Computed values

At the Stillinger-Weber (force field) level, Hg7S5Se2 [R3m] (remark: without LO-TO splitting) shows a top optical phonon of 345 cm⁻¹.
According to PET-OMAD-S (machine-learned potential), Cu3In3Sn2 [P4mm] (remark: without LO-TO splitting) has a top optical phonon of 131 cm⁻¹.
According to PBEsol, TiPtSi [Pnma] (+2% (010) biaxial strain, out-of-plane dimension fixed) (remark: without LO-TO splitting) has a top optical phonon of 419 cm⁻¹.
According to SevenNet-l3i5 (machine-learned potential), MgCdTe2 [P-4m2] (remark: without LO-TO splitting) has a top optical phonon of 228 cm⁻¹.
According to r2SCAN, PbBi2TiO6 [R3] (remark: without LO-TO splitting) has a top optical phonon of 616 cm⁻¹.
At the PET-OMat-S (machine-learned potential) level, LiNd2AgP4 [P-4m2] (remark: without LO-TO splitting) shows a top optical phonon of 398 cm⁻¹.
At the r2SCAN level, SnGeSSe [R3m] (remark: doubtful: it relaxed to a cell whose proportions differ from the given one's by over 8%; without LO-TO splitting) shows a top optical phonon of 234 cm⁻¹.
According to PBE, zinc-blende GaN [F-43m] (+3% uniaxial strain along [111], other dimensions held) (remark: without LO-TO splitting) has a top optical phonon of 499 cm⁻¹. When unstrained GaN (F-43m) is measured, the highest zone-centre phonon is 552 cm⁻¹.
At the r2SCAN+D3(BJ)-ATM level, In4SbP3 [P-43m] (remark: without LO-TO splitting) shows a top optical phonon of 305 cm⁻¹.
At the PET-OMat-S (machine-learned potential) level, anatase TiO2 [I41/amd] (remark: without LO-TO splitting) shows a top optical phonon of 604 cm⁻¹. As measured, TiO2 (I41/amd) has a highest zone-centre phonon of 639 cm⁻¹ (anatase, powder, Raman).
At the PET-MAD-S 1.6 (machine-learned potential) level, Ge3Si [P-4m2] (biaxial ε∥ = -3%, (100) plane) (remark: without LO-TO splitting) shows a top optical phonon of 420 cm⁻¹.
According to MACE-MPA-0 (machine-learned potential), GdRu3Si2 [P6/mmm] (remark: without LO-TO splitting) has a top optical phonon of 393 cm⁻¹.
According to PET-MAD-S 1.6 (machine-learned potential), ZrTi7N4 [Amm2] (-1% axial strain in the [001] direction) (remark: without LO-TO splitting) has a top optical phonon of 650 cm⁻¹.
At the PET-OMat-S (machine-learned potential) level, MgCuPCl [P4/mmm] (remark: without LO-TO splitting) shows a top optical phonon of 359 cm⁻¹.
At the LDA level, AgAl3 [P4/mmm] (remark: without LO-TO splitting) shows a top optical phonon of 292 cm⁻¹.
According to PBE, rock-salt calcium sulphide [Fm-3m] (remark: without LO-TO splitting) has a top optical phonon of 216 cm⁻¹. In experiments on CaS (Fm-3m), the highest zone-centre phonon is 229 cm⁻¹ (single crystal, infrared reflection).
At the PBEsol level, YSc2GaN4 [I4/mmm] (on the lattice of YSc2InN4) (remark: without LO-TO splitting) shows a top optical phonon of 494 cm⁻¹.
At the PET-OMat-S (machine-learned potential) level, Ti3GaN4 [Pm-3m] (remark: without LO-TO splitting) shows a top optical phonon of 547 cm⁻¹.
According to SevenNet-0 (machine-learned potential), IrCo3Si4 [R3] (+1% uniaxial strain along [0001]) (remark: without LO-TO splitting) has a top optical phonon of 391 cm⁻¹.
According to PBE, YPtBi [F-43m] (remark: without LO-TO splitting) has a top optical phonon of 155 cm⁻¹.
At the r2SCAN+D3(BJ)-ATM level, W3S5Se [Cm] (remark: without LO-TO splitting) shows a top optical phonon of 430 cm⁻¹.
At the PBE level, a sheet of vanadium diselenide (VSe2) (-1% in-plane biaxial strain) (remark: without LO-TO splitting) shows a top optical phonon of 345 cm⁻¹.
At the PBE level, Mg2PBr [P3m1] (remark: without LO-TO splitting) shows a top optical phonon of 323 cm⁻¹.
According to PBE+D3(BJ), WMoSe4 [Pmma] (biaxial ε∥ = +1%, (001) plane) (remark: without LO-TO splitting) has a top optical phonon of 337 cm⁻¹.